First-principles data

With MACE-MPA-0 (machine-learned potential), we obtain for Co2Ni3Si10 [R-3m] (+1.6% biaxial strain in the (0001) plane, other dimensions held) a strain energy per atom of 8.069 meV atom⁻¹ and a mean in-plane stress (negative in compression) of 5.743 GPa. With MS2, we obtain for cubic LaZn [Pm3̄m] (in the unit cell of YZn) a computed band gap of 0.00 eV. Experimentally, unstrained LaZn (B2, Pm-3m) has a band gap of 0 eV (a metal, no gap). Calculations on Cr2OSe [P-4m2] (spins ferromagnetic) with DFT (LDA) yield a computed band gap of 0.00 eV. With DFT-PBE, we obtain for NaCrP2S7 [C2] (+2.4% biaxial strain in the (001) plane, other dimensions held) a largest on-site spin moment of 2.825 Bohr magnetons, a strain energy per atom of 5.243 meV atom⁻¹ and a mean in-plane stress (negative in compression) of 1.446 GPa. With DFT (r2SCAN), we obtain for monoclinic GeSiW [Cm] ([010] axis strained uniaxially by -1.5%) an average DOS within approximately ±0.4 eV of the Fermi level of 0.159 states/eV per atom, a strain energy per atom of 3.931 meV atom⁻¹ and a longitudinal stress in uniaxial tension (+) or compression (−) of -5.639 GPa. With DFT-PBEsol, we obtain for orthorhombic OSW [Cmmm] ([100] axis strained uniaxially by +2%) an atomic volume of 14.3 Å3/atom. Calculations on trigonal Ga₃InSe₃Te [P3m1] (-0.8% (0001) biaxial strain) with PBEsol+D3(BJ) yield a directional harmonic mean hole mass ⟨1/m_h*⟩⁻¹ of 0.159 m_0. Calculations on NiCO3 [R-3c] (+1% biaxial strain in the (0001) plane, other dimensions held) with DFT-PBEsol yield a largest on-site spin moment of 1.526 Bohr magnetons. In the lab, NiCO3 (R-3c) shows an ordered moment of 1.9 μB (for Ni, at 4.5 K, by neutron diffraction, on a powder). With DFT-PBE, we obtain for tetragonal AsIn₃Sb₂ [I4/mmm] (-4.5% (001) biaxial strain) a strain energy per atom of 44.77 meV atom⁻¹ and a mean in-plane stress (negative in compression) of -4.076 GPa. Calculations on Zr3Si3N8 [C2] with HSE06@PBE yield a computed band gap of 2.84 eV. Calculations on orthorhombic Al₄NiTm [Cmcm] with DFT-PBE yield an enthalpy of formation of -0.54 eV per atom. With HSE06@PBE, we obtain for orthorhombic AsB₃GaN₃ [Pmm2] (at 2 gigapascals) a computed band gap of 1.71 eV. Calculations on rhombohedral AlBi₃O₆ [R3] (-1.5% (0001) biaxial strain) with DFT-PBE yield a strain energy per atom of 3.991 meV atom⁻¹ and a mean in-plane stress (negative in compression) of -2.712 GPa. Calculations on orthorhombic AuFeNiPt [Pmmm] with PW91 (remark: not the ground state) yield an average DOS within approximately ±0.2 eV of the Fermi level of 0.924 states/eV per atom, an average v_F of 2.683 10⁵ m/s, a spin polarization near E_F of -67.37 % and a largest on-site spin moment of 3.100 Bohr magnetons. With PET-OMat-S (machine-learned potential), we obtain for tetragonal HfN₂Ti [P4/mmm] (+1% (100) biaxial strain) a strain energy per atom of 3.282 meV atom⁻¹ and a mean in-plane stress (negative in compression) of 4.834 GPa. Calculations on tetragonal HfN₂V [P4/mmm] with DFT-PBEsol (remark: not the ground state) yield an average DOS within approximately ±0.2 eV of the Fermi level of 0.739 states/eV per atom, an average v_F of 3.746 10⁵ m/s, a spin polarization near E_F of 45.00 % and a largest on-site spin moment of 1.095 Bohr magnetons. Calculations on tetragonal BiGa₃P₂ [I4̄m2] with DFT-PBE (remark: without LO-TO splitting) yield a highest phonon wavenumber at q = 0 (without LO–TO splitting) of 323 cm⁻¹. Calculations on orthorhombic CoMnNi₂ [Pmmm] with revPBE yield a net magnetic moment μ of 0.00 μB per atom. With PET-MAD-S 1.6+D3(BJ) (machine-learned potential), we obtain for NaCl-type SeSr (at 8 gigapascals) an atomic volume of 26.5 Å3/atom. As measured, SeSr (Fm-3m) at ambient pressure has a volume of 30.23 Å³/atom (diffraction). Calculations on hexagonal Ge₂Pd₆Si [P6̄] with DFT-PBEsol yield a theoretical density of 10.34 g/cm^3, a mean NN distance of 2.477 Å, a cell parameter a of 6.603 Å, a unit-cell edge length c of 3.454 Å and a mean radius of the first coordination shell around the palladium site of 2.736 Å. Calculations on orthorhombic NbSi₈TiV₂ [Pmm2] ((001) biaxial strain, ε_∥ = +2%, ε_⊥ = 0) with DFT-PBE yield an average DOS within approximately ±0.4 eV of the Fermi level of 0.577 states/eV per atom, a strain energy per atom of 12.89 meV atom⁻¹ and a mean in-plane stress (negative in compression) of 7.110 GPa. Calculations on monoclinic GeHf₃N₈Si₂ [Pm] with DFT-PBEsol yield a ⟨d⟩ from the Hf site to its 4 NNs of 2.011 Å. With hybrid DFT (HSE06), we obtain for tetragonal BaO₂STi [P4/mmm] (at 7.5 gigapascals) a computed band gap of 1.31 eV. Calculations on A15 GaMo₃ [Pm3̄n] with DFT (r2SCAN) yield an enthalpy of formation of -0.19 eV per atom. Experimentally, GaMo3 (Pm-3n) has a formation enthalpy of -66.4 kJ/mol (powder, high-temperature direct synthesis calorimetry). Calculations on hexagonal BPd₄Y [P6/mmm] with LAK yield an average DOS within approximately ±0.4 eV of the Fermi level of 0.310 states/eV per atom. With DFT-PBEsol, we obtain for Hf2GeSiO8 [Cmmm] a cell parameter a of 6.414 Å, a b lattice parameter of 6.555 Å, a unit-cell edge length c of 5.994 Å, a theoretical density of 7.719 g/cm^3 and a mean NN distance of 1.871 Å. Calculations on monoclinic Hf₅N₆Zr [P2/m] (-1% (001) biaxial strain) with PET-OMat-S (machine-learned potential) yield a strain energy per atom of 2.967 meV atom⁻¹ and a mean in-plane stress (negative in compression) of -4.099 GPa. Calculations on orthorhombic LiO₃Ta [Cmcm] with DFT-PBE yield an atomic volume of 14.4 Å3/atom. When LiO3Ta (R3c) is measured, the volume is 10.56 Å³/atom (diffraction). Calculations on tetragonal Ge₉Si [I4̄m2] (+1.12% [001]/[110] shear strain) with GFN1-xTB (tight binding) yield a strain energy per atom of 0.383 meV atom⁻¹ and a shear stress of 0.454 GPa. Calculations on monoclinic Si₄TaTi [P2₁/m] (+0.5% (001) biaxial strain) with DFT (LDA) yield an average DOS within approximately ±0.4 eV of the Fermi level of 0.405 states/eV per atom, a strain energy per atom of 0.600 meV atom⁻¹ and a mean in-plane stress (negative in compression) of 1.452 GPa. With DFT (r2SCAN), we obtain for orthorhombic Al₃As₂P [Imm2] (in the unit cell of Ga₃PAs₂) a computed band gap of 1.76 eV. With optB88-vdW, we obtain for hexagonal GaN [P6̄m2] a G_H of 42.52 GPa, a VRH-averaged elastic modulus E of 109.7 GPa, a second-order elastic constant C11 of 389.7 GPa, a second-order elastic constant C12 of 209.5 GPa and a second-order elastic constant C13 of 19.83 GPa. When GaN (P63mc) is measured, the Young's modulus is 308 GPa (single crystal). When GaN (wurtzite, P63mc) is measured, the shear modulus is 121 GPa (single crystal, indentation).